| crystal | space group | system | functional | remark | calculated band gap [eV] | lab value |
|---|---|---|---|---|---|---|
| barium fluoride (BaF$_{2}$) | No. 62 | fixed PbF$_{2}$ cell | HSE06@PBE | - | 9.37 | unstrained BaF2 (cubic fluorite, Fm-3m): band gap 11.0 eV |
| InAl2PAs2 | I-4m2 | at 1 GPa | PBEsol | - | 1.23 | - |
| InGa$_{3}$Al$_{2}$As$_{6}$ | No. 5 | - | optB88-vdW | - | 0.38 | - |
| α-tantalum hemicarbide | No. 164 | at p = 10 GPa | PBEsol | - | 0.00 | Ta2C (P-3m1) at ambient pressure: band gap 0 eV (a metal, no gap) |
| vacancy-ordered double perovskite rubidium hafnium chloride | - | - | PBEsol | - | 4.09 | - |
| calcium thiogallate (CaGa$_{2}$S$_{4}$) | No. 66 | uniaxial strain ∥ [100]: +0.75% | PBEsol | doubtful: the k-points may have missed a band edge, or a crossing of bands | 2.53 | unstrained CaGa2S4 (orthorhombic, Fddd): band gap 4.2 eV |
| YScInN3 | Cmmm | - | rSCAN | - | 0.85 | - |
| wurtzite cadmium telluride | No. 186 | - | WC | - | 0.75 | CdTe (P63mc): band gap 1.47 eV (film, UV-Vis absorption) |
| BAlN$_{2}$ | No. 156 | - | HSE06 | - | 5.22 | - |
| RhAgCd$_{2}$ | No. 225 | fixed AuAgCd$_{2}$ cell | LDA | - | 0.00 | - |
| Sb$_{2}$Se$_{2}$Te | No. 166 | +1% equibiaxial strain in (0001) | GW (G0W0 from PBE) | - | 0.29 | - |
| SrCaSi | No. 62 | -1% equibiaxial strain in (001) | vdW-DF2 | - | 0.40 | - |